DFT results

We ran r2SCAN+D3(BJ) on Se6Te2VW3 in P-6m2, no. 187 and found that its ΔE_f is -0.5 eV atom⁻¹.

We ran GGA-PBEsol on As2Pb2Sr in P-3m1, no. 164 and found that its average volume per atom is 30 Å^3/atom.

When Al4Ir4Mn2Nb4NiPt in I-42m, no. 121 is calculated with HSE03, the density of states within about 0.4 eV of the Fermi energy is 0.459 states/eV per atom.

We ran r2SCAN+D3(BJ) on Ga2Te5 in Cmc21 (+1.6% uniaxial strain along [100]) and found that its average volume per atom is 33 Å^3/atom.

Measurements on MnSb2Sr (orthorhombic Pnma) find an ordered moment of 3.8 μB (for Mn, neutron diffraction). When MnSb2Sr in P4/nmm, no. 129 is calculated with r²SCAN, the maximum atom-resolved spin moment is 4.263 Bohr magnetons.

We ran HSE on Li6UO6 in R-3 and found that its ΔE_f is -2.6 eV atom⁻¹.

When FeNi12Pt3 in P4/mmm, no. 123 (at 6 GPa) is calculated with r²SCAN, the density of states within about 0.4 eV of the Fermi energy is 1.004 states/eV per atom, the spin polarization ratio near the Fermi energy is -67.70 % and the maximum atom-resolved spin moment is 3.107 Bohr magnetons.

When HfZrTi2V2Ru2 in P-4m2 is calculated with r²SCAN (remark: not the ground state; doubtful), the softest optical mode frequency at q = 0 (negative if unstable) is 101.2 cm-1.

When O2S2Sr2Zr in I4/mmm, no. 139 is calculated with mBJ, the hole effective mass (harmonic mean over directions) is 0.666 m_0 and the median optical transition energy is 7.538 eV.

When Ga2GeTe in Pmn2_1, no. 31 is calculated with GGA-PBEsol, the density of states within about 0.4 eV of the Fermi energy is 0.065 states/eV per atom and the total energy with respect to the I-42d-ordered phase is 34.91 meV per atom.

We ran r²SCAN on GeIn2Te4 in I-4m2, no. 119 and found that its density of states within about 0.2 eV of the Fermi energy is 0.520 states/eV per atom.

We ran MACE-MPA-0 (machine-learned potential) on Fe2NpSi2 in I4/mmm, no. 139 (+3% biaxial strain in the (001) plane) and found that its softest optical mode frequency at q = 0 (negative if unstable) is 70.57 cm-1.

We ran GGA-PBEsol on Ge2MnNiSr in I-4m2, no. 119 and found that its ΔE_f is -0.4 eV atom⁻¹.

When Zr3Co2Cu in P4/mmm (+0.5% biaxial strain in the (001) plane) is calculated with r²SCAN, the density of states within about 0.2 eV of the Fermi energy is 0.911 states/eV per atom, the strain energy E_s is 0.296 meV per atom and the half-trace of the in-plane stress tensor (compression negative) is 1.036 GPa.

When HfSiO4 (hafnium(IV) silicate) in I4_1/amd, no. 141 is calculated with GGA-PBEsol, the theoretical E_g^dir is 5.656 eV.

We ran r2SCAN+rVV10 on Cr3Mo5 in Im-3m, no. 229 and found that its average volume per atom is 14 Å^3/atom.

When GeH12SiSr2 in R-3m, no. 166 (+2.4% biaxial strain in the (0001) plane) is calculated with HSE, the average volume per atom is 11 Å^3/atom.

In the lab, unstrained MoS2 (2H, P63/mmc) shows a hole mass of 0.8 m_e (in the basal plane, 20 K, ARPES). We ran HSE06+D3 on 3R-MoS2 in R3m (+4.5% shear strain between [1-100] and [0001]) and found that its theoretical E_g^dir is 2.293 eV, its hole effective mass (harmonic mean over directions) is 0.710 m_0, its strain energy E_s is 1.741 meV per atom and its shear stress is 0.735 GPa.

We ran r2SCANh on LaCdPS in R-3m and found that its theoretical E_g^dir is 1.562 eV.

We ran r²SCAN on Pd5Cu in P-62m and found that its bulk modulus is 178 GPa.

When TiTa2CoAl8 in Pmm2 is calculated with PET-OMat-S (machine-learned potential), the shear modulus (VRH average) is 71.41 GPa, the Hill-averaged Young's modulus is 179.4 GPa, the Poisson's ratio (Voigt–Reuss–Hill average) is 0.256, the polycrystalline longitudinal sound velocity is 5.945 km/s, the transverse wave speed c_T in a polycrystalline solid is 3.406 km/s and the Θ_D (elastic) is 452.9 K.

We ran r²SCAN on ordered Ba0.25Ca0.75S in Cmmm, no. 65 and found that its ΔE_f is -2.4 eV atom⁻¹.

We ran LDA on Ge3N4O2Si in P1, no. 1 (remark: doubtful: it includes the strain energy of another functional's geometry) and found that its ΔE_f is -1.1 eV atom⁻¹.

We ran evGW0@r2SCAN on SSe5Sn2Zr in P3m1, no. 156 and found that its theoretical band-gap energy is 1.4 eV.